Calculated properties

- CrPS4 [C2/m], no spin: rev-vdW-DF2 calculated bandgap energy 0.00 eV; vs expt.: CrPS4 (C2/m): optical gap = 1.4 eV (optical absorption edge)
- zinc manganese oxide ZnMnO$_2$ [#12]: DFT (PBE) mean bond length between the Zn site and its 6 nearest neighbours 2.183 Å
- Ba$_3$Ca$_3$InBiO$_2$ [#115]: SevenNet-0 (machine-learned potential) (remark: without LO-TO splitting) maximum zone-center phonon frequency (no LO-TO splitting) 320 cm⁻¹
- copper gallium selenide CuGaSe$_2$ [#194], +3% biaxial strain in (0001), no Poisson relaxation: MACE-MPA-0 (machine-learned potential) E$_{strain}$ 12.06 meV per atom, average in-plane stress (tensile positive) 2.551 GPa
- bismuth lead niobium oxide BiPb$_2$NbO$_6$ [#123]: MACE-MPA-0 (machine-learned potential) cell volume per atom 15.7 Å3/atom
- monoclinic LiBO$_2$, at 4 GPa: HSE06@PBE calculated bandgap energy 8.26 eV; vs expt.: LiBO2 (P21/c) at ambient pressure: optical gap = 7.56 eV (vacuum-UV transmission cutoff)
- TaNbSi2 [R-3m], at 20 GPa: r2SCAN meta-GGA calculated bandgap energy 0.00 eV
- Ga$_7$P$_4$As$_3$ [#8]: revPBE (remark: doubtful) average electron effective mass 0.09 m_e